formula & symmetry & system & theory & result & observed \\
\hline
magnesium molybdate & C2/c & - & r²SCAN+rVV10 & bulk modulus 63 GPa & - \\
Bi2KNbSe6 & C2/m & - & SevenNet-l3i5 (machine-learned potential) & enthalpy of formation -0.61 eV atom⁻¹ & - \\
AlAsSiS & P3m1 & - & LDA & E_onset (α = 10 μm⁻¹) 2.439 eV; spectral reflectance at 589 nm 32.22 %; n(589 nm) 3.610; optical constant k at λ = 589 nm 0.227; n(193 nm) 1.606; optical constant k at λ = 193 nm 3.057 & - \\
CrPt6Y & P4/mmm & - & LDA & bulk modulus 241 GPa & - \\
MgAuSb & P63mc & - & MACE-MPA-0 (machine-learned potential) & enthalpy of formation -0.34 eV atom⁻¹ & - \\
ZnP2 & Pna21 & - & HSE06 & calculated energy gap 2.25 eV & ZnP2 (β): band gap 1.6 eV (single crystal, direct, forbidden transition, E perpendicular to c, optical absorption) \\
Ir2MgSn2 & P-3m1 & - & WC & DOS within ~0.2 eV of EF 0.407 states/eV per atom & - \\
C2H5AsO2 & P1 & at 4 GPa & HSE06+D3(BJ) & mean atomic volume 9.0 A^3/atom & - \\
Be2S3Te2Zn3 & R3m & +3.6% shear strain between [0001] and [1-100] & HSE06 & calculated energy gap 1.49 eV & - \\
Cl5STl2V & I4mm & +1% biaxial strain in the (001) plane & HSE06 & length of lattice vector a 6.956 Å; c 10.01 Å; volumetric mass density 4.588 g/cc; mean NN distance 2.530 Å; minimum first-shell distance around Cl 2.301 Å; longest Cl–neighbour distance in the first coordination sphere 2.536 Å & - \\
ilmenite-type ZnGeO3 & R-3 & - & r2SCAN & hole eff. mass (directional harmonic avg.) 2.126 m_e & - \\
Pd3SSeTl2 & R3m & - & BLYP & DOS within ~0.2 eV of EF 0.553 states/eV per atom & - \\
CCrFe2Sn & P4/mmm & +2% biaxial strain in the (001) plane & PBEsol & DOS within ~0.2 eV of EF 0.773 states/eV per atom; DOS spin polarization near EF -26.58 %; maximum local spin moment 1.440 μB; orbital moment m_orb of the most strongly magnetic element 0.025 μB; E_strained − E_unstrained 8.316 meV/atom; average in-plane stress (σxx + σyy)/2 (tensile > 0) 6.813 GPa & - \\
iron monostannide & C2/m & spins ferromagnetic & PBEsol & DOS within ~0.4 eV of EF 0.808 states/eV per atom; DOS spin polarization near EF -39.51 %; maximum local spin moment 2.033 μB & FeSn (hexagonal kagome (CoSn type), P6/mmm): ordered moment 1.85 μB (for Fe, 100 K) \\
BeIn5O8 & F-43m & - & PBEsol & enthalpy of formation -1.60 eV atom⁻¹ & - \\
CH7P7O4 & Pc & at 1.5 GPa & HSEsol & calculated lowest direct band-gap energy E_dir 2.098 eV & - \\
cubic LaCoO3 & Pm-3m & - & PBEsol+SOC & DOS within ~0.2 eV of EF 0.836 states/eV per atom; magnitude of the largest atomic orbital magnetic moment 0.126 μB & - \\
NaRbLa2O4 & P-6m2 & - & LDA (VWN) & conduction-band effective mass 0.49 m_e & - \\
AgSe2Y & C2/m & - & r2SCAN & enthalpy of formation -1.43 eV atom⁻¹ & - \\
HfTiSi4C6 & Cm & - & r2SCAN & enthalpy of formation -0.23 eV atom⁻¹ & - \\
BiCl6InRb2 & R3 & on the lattice of K2InBiCl6 & r2SCAN & calculated energy gap 1.97 eV & - \\
HgMgSe2 & Pmmn & - & r²SCAN+rVV10 & spectral reflectance at 589 nm 38.50 %; n(193 nm) 1.927; optical constant k at λ = 193 nm 1.610 & - \\
NaNbS2 & P-6m2 & -2% biaxial strain in the (0001) plane & B1WC & calculated lowest direct band-gap energy E_dir 2.318 eV & - \\
Li6Si & R-3m & - & r²SCAN+rVV10 & enthalpy of formation -0.15 eV atom⁻¹ & - \\